HSE run on K₂MgHg₂S₄ in Ibam finished: calculated direct band gap = 3.25 eV
HSE run on CaAgCl3 in R3c finished: calculated direct band gap = 4.28 eV
HSE run on ZnSi₂N₂ in Cmc2₁ finished: calculated direct band gap = 1.13 eV
HSE run on Ca2P2O7 in C2/c finished: calculated direct band gap = 7.37 eV
HSE run on monoclinic double perovskite Sr₂CaMoO₆ finished: calculated direct band gap = 3.82 eV [measured: band gap 2.7 eV (powder, diffuse reflectance)]
HSE run on ZnAl₂Se₄ in I-4 finished: calculated direct band gap = 3.36 eV, calculated SOC-corrected band gap = 3.22 eV [measured: band gap 3.52 eV (13 K, optical energy gap), band gap 3.68 eV (single crystal, 10 K, direct, from A exciton series limit, E||c, excitonic reflection spectra)]
HSE run on CsNbSBr₄ in C2 finished: calculated direct band gap = 2.77 eV
HSE run on Rb₂GdScO₄ in P-31m finished: calculated direct band gap = 5.03 eV, calculated SOC-corrected band gap = 5.00 eV